{"compound": "Ge1 Mg1 O3", "space_group": "P2₁/m, #11", "system": "two-dimensional (2D) nanosheet, 1L nanosheet", "method": "r²SCAN+rVV10", "computed electronic band gap [eV]": 4.57, "lab value": "bulk Ge1 Mg1 O3 (Pbca): optical gap 5.68 eV (polycrystal, 295 K, diffuse reflectance)"}
{"compound": "Hf4 Ir3 Zn1", "space_group": "I4/mmm, #139", "system": "neutral boron interstitial, supercell of 32 atoms", "method": "r²SCAN+SOC", "DOS within ~0.4 eV of E_F [states/eV per atom]": 0.503}
{"compound": "α-Na₂UO₄", "system": "(100) slab, 14.2 Å thick layer", "method": "HISS+SOC", "computed min. direct gap [eV]": 4.261}
{"compound": "Cr1 Mo1 N5 W3", "space_group": "P3m1, #156", "method": "HSEsol", "remark": "doubtful: the cell's symmetry or starting geometry may have kept it from a lower structure", "DOS within ~0.4 eV of E_F [states/eV per atom]": 0.485}
{"compound": "Pt5 Ru1 Ti2", "space_group": "Pbam, #55", "system": "neutral vacant platinum site (site 3 of 3), 32-atom supercell, elemental reference states", "method": "PET-OMat-S (machine-learned potential)", "ΔE_f [eV]": 2.41}
{"compound": "Pt4 Sn1", "space_group": "I4/m, #87", "system": "(110) slab, 8.9 Å thick layer", "method": "PBEsol", "E_surf [J m⁻²]": 1.98}
{"compound": "Ni1 Si1 W1", "space_group": "Pnma, #62", "system": "(001) slab, 10.4 Å thick layer", "method": "PBEsol", "work function [eV]": 4.62}
{"compound": "Ga4 In3 P7", "space_group": "R3m, #160", "method": "PBEsol", "C13 [GPa]": 40.01, "C33 [GPa]": 153.8, "C44 [GPa]": 36.36, "polycrystalline Poisson's ratio ν (Hill average)": 0.267, "estimated Vickers hardness (empirical correlation) [GPa]": 6.236}
{"compound": "Al1 As1 Ga1 Sb1", "space_group": "P4̄m2, #115", "system": "carbon-for-arsenic substitution, 1 out of 8", "method": "r2SCAN", "computed largest eigenvalue gap in the neighborhood of the Fermi level [eV]": 0.566, "computed HOMO-LUMO gap [eV]": 0.000}
{"compound": "Co1 Ga2", "space_group": "Cmcm, #63", "system": "(001) slab, 17.2 Å thick layer", "method": "HSE06", "DOS within ~0.2 eV of E_F [states/eV per atom]": 0.279}
{"compound": "Cu2 Sn1 Te3", "space_group": "Cm, #8", "method": "optB86b-vdW", "DOS within ~0.4 eV of E_F [states/eV per atom]": 0.230}
{"compound": "Mg1 O2 Zn1", "space_group": "Pmm2, #25", "system": "aluminum-for-zinc substitution (site 2 of 3), 1 out of 8", "method": "MS0", "computed largest eigenvalue gap in the neighborhood of the Fermi level [eV]": 2.084, "computed HOMO-LUMO gap [eV]": 0.000, "lab value": "Mg0.5Zn0.5O (alloy): band gap 4.5 eV (film, metastable solid solution)"}
{"compound": "Co1 Hf1 Pt2", "space_group": "P4/mmm, #123", "method": "PBEsol+DMFT", "largest long-lived d-shell local moment in the paramagnetic state [μ_B]": 0.527, "maximum equal-time d-shell moment [μ_B]": 1.494}
{"compound": "Al2 Mn1 V1", "system": "film with its surfaces parallel to the (110) planes, ~12 Å thick, outermost Al replaced by Ga", "method": "r2SCAN", "remark": "doubtful", "DOS within ~0.2 eV of E_F [states/eV per atom]": 0.328, "spin polarization near the Fermi level [%]": -4.77, "maximum local spin moment [μ_B]": 3.417}
{"compound": "Nb1 Ru3 Ti2", "space_group": "P4/mmm, #123", "method": "SevenNet-l3i5 (machine-learned potential)", "Hill shear modulus [GPa]": 37.75, "Young's modulus (Voigt–Reuss–Hill average) [GPa]": 107.6, "C11 [GPa]": 299.2, "C12 [GPa]": 200.1, "C13 [GPa]": 213.6, "C33 [GPa]": 311.7}
{"compound": "Cl1 O1 Pu1", "space_group": "P4/nmm, #129", "system": "(100) slab, 7.9 Å thick layer", "method": "PBEsol", "maximum local spin moment [μ_B]": 4.296}
{"compound": "Sc2Mn2Fe3CoC2", "space_group": "Fmmm", "method": "HSE06", "remark": "doubtful: it includes the strain energy of another functional's geometry", "enthalpy of mixing ΔH_mix from the P4/mmm end members ScMnCo₂C and ScMnFe₂C [meV atom⁻¹]": 40.06}
{"compound": "Al2 Ba3 Ge2", "space_group": "Immm, #71", "method": "PBEsol", "bulk modulus [GPa]": 36}
{"compound": "Ag2 As1 Cu1 O4", "space_group": "P1, #1", "system": "cadmium-for-copper substitution, 12.5% Cd-doped", "method": "r2SCAN", "a-axis length [Å]": 5.017, "b-axis lattice constant [Å]": 5.084, "c lattice constant [Å]": 5.330, "mean distance between the dopant and its 2 nearest neighbours [Å]": 2.176, "relative change in volume per atom [%]": 1.709}
{"compound": "Sc2 Se1 Te1", "space_group": "P6₃/mmc, #194", "system": "chlorine-for-tellurium substitution, 1 out of 8", "method": "r²SCAN+SOC", "remark": "doubtful: it includes the strain energy of another functional's geometry", "energy of substitution [eV]": 0.29}
{"compound": "Au1 Ba6 Pt2", "space_group": "P3̄1m, #162", "system": "(101̄0) slab, 6.8 Å thick layer", "method": "PBEsol", "computed electronic band gap [eV]": 0.00}
{"compound": "Ag1 Ga4 Ir3 Sr2", "space_group": "C222, #21", "system": "silicon-for-gallium substitution (site 3 of 3), 1 out of 12", "method": "r2SCAN", "DOS within ~0.4 eV of E_F [states/eV per atom]": 0.447}
{"compound": "orthorhombic Ba2SiO4", "space_group": "Pnma", "system": "Sb substituting for Si, 1 in 4", "method": "PBEsol", "net spin magnetic moment per cell [μ_B]": 1, "maximum local spin moment [μ_B]": 0.225}
{"compound": "K2NiF4-type Ba₂SnO₄", "system": "sodium-for-tin substitution, 1 out of 5", "method": "v2-sregTM", "remark": "doubtful: differences from other cells or methods may come from unequal k-meshes, smearings or other settings", "maximum local spin moment [μ_B]": 0.534}